Computed values

compound  space group  system  functional  remark  result  measured
full-Heusler MnCo2Sn  -  -  OFR2  -  D(E) averaged from about 0.2 eV below to about 0.2 eV above EF 0.360 states/eV per atom; Fermi-surface average of vF 5.127 10⁵ m/s; spin polarisation of the electronic states near the Fermi level 68.18 %; maximum spin magnetic moment on a single atom 3.263 μ_B  ordered moment = 3.6 μB (L2_1, for Mn)
Na3Bi2SbTe6  C2/m  -  AM05  doubtful  hole eff. mass (directional harmonic avg.) 0.856 m_0  -
rock-salt MgO  -  ε_[111] = +0.75%, uniaxial  DD-RSH-CAM  -  theoretical band gap 8.40 eV  unstrained MgO (magnesia, Fm-3m): band gap = 7.8 eV
ZrS2  P63mc  on the lattice of VS2  optB88-vdW  -  D(E) averaged from about 0.2 eV below to about 0.2 eV above EF 0.293 states/eV per atom  -
Sc3In2YN6  P-3m1  -  r²SCAN+rVV10  -  hole eff. mass (directional harmonic avg.) 0.433 m_0  -
BaAs3  P21/c  -  rev-vdW-DF2  -  ΔEf -0.62 eV/atom  -
CsRbHCl  R3m  +1.6% biaxial strain in the (0001) plane  HSE  -  cell volume per atom 36.1 Å3/atom  -
K2ThCu2S4  C2/m  at 4.5 GPa  HSE  -  wavenumber of the lowest-lying optical phonon at the Brillouin zone centre (negative if imaginary) 81.65 cm^-1  -
ordered GaP0.25Sb0.75  Amm2  -  r²SCAN  -  lattice constant a 4.218 Å; lattice parameter b 8.442 Å; c 11.94 Å; density ρ 5.274 g/cc; average nearest-neighbor distance 2.516 Å  -
Cs3RbPd2Te2Se2  P1  -  GGA-PBEsol  -  ΔEf -0.85 eV/atom  -
HfYB4  Pmmm  -  optB88-vdW  -  D(E) averaged from about 0.2 eV below to about 0.2 eV above EF 0.205 states/eV per atom  -
BaTi2N3  Immm  -  HSE03  -  theoretical band gap 0.00 eV  -
SnV3C2Ge2  Pmm2  -  r²SCAN  -  net magnetization 0.35 μ_B/atom  -
Ta3W5  I-4m2  -  rev-vdW-DF2  -  D(E) averaged from about 0.2 eV below to about 0.2 eV above EF 0.437 states/eV per atom  -
rock-salt TiN  Fm-3m  -  DFT-LDA  -  D(E) averaged from about 0.2 eV below to about 0.2 eV above EF 0.392 states/eV per atom; Fermi-surface average of vF 7.416 10⁵ m/s  -
Cu2GaSi  P4/mmm  -  MS2  doubtful  Fermi-surface average of vF 8.895 10⁵ m/s  -
SrPb3S4  R-3m  -  DFT-LDA  -  theoretical band gap 0.77 eV  -
MnNiO2  Cmmm  -  r²SCAN  doubtful  wavenumber of the lowest-lying optical phonon at the Brillouin zone centre (negative if imaginary) 138.9 cm^-1  -
spinel CdIn2O4  -  -  r²SCAN+D4  -  theoretical band gap 1.60 eV  -
Ca2PdO4  Cmmm  -  WC  -  wavenumber of the lowest-lying optical phonon at the Brillouin zone centre (negative if imaginary) 128.0 cm^-1  -
Ti2Co  I4/mmm  -  HSE  without LO-TO splitting  highest optical phonon frequency at Γ 336 cm^-1  -
L12 TaIr3  Pm-3m  -  GGA-PBEsol  -  cell volume per atom 14.6 Å3/atom  volume = 14.67 Å³/atom (diffraction)
Sr2SnPbSi  Pm  lattice fixed to that of Sr2SnSiGe  r²SCAN  without LO-TO splitting  highest optical phonon frequency at Γ 329 cm^-1  -
Ba3SrTa2O9  P63/m  -  r²SCAN+rVV10  -  cell volume per atom 16.3 Å3/atom  volume = 16.35 Å³/atom (diffraction)
MgTl2SeSTe2  P1  -  r²SCAN  doubtful  ε∞ (isotropic average) 9.642; zero-frequency electronic refractive index (directional average) 3.105  -
ordered Hg0.5Mg0.5Se0.75Te0.25  P-4m2  +0.8% (100) biaxial strain  GGA-PBEsol  -  cell volume per atom 29.1 Å3/atom  -
ScRu2P2  I4/mmm  -  PET-MAD-S 1.6 (machine-learned potential)  -  ΔEf -1.07 eV/atom  -
AlNb2Mo3  Cmmm  -  GGA-PBEsol  -  Debye temperature ΘD from the average sound velocity 390.7 K  -
HfSnO  P3m1  -  HSE  -  ΔEf -1.55 eV/atom  -
ordered Cd0.75Hg0.25SbAs  R3m  +4.5% (0001) biaxial strain  r²SCAN+D3(BJ)+SOC  -  D(E) averaged from about 0.4 eV below to about 0.4 eV above EF 0.387 states/eV per atom; average in-plane stress (σxx + σyy)/2 (tensile > 0) 3.256 GPa  -
sphalerite-type CdTe  -  ε_[001] = +2%, uniaxial  MS2  -  total energy per atom referenced to zero strain 1.064 meV per atom; longitudinal stress in uniaxial tension (+) or compression (−) 0.506 GPa  -
Ga3AlN4  R3m  +1.6% uniaxial strain along [11-20]  HSE  -  cell volume per atom 11.2 Å3/atom  -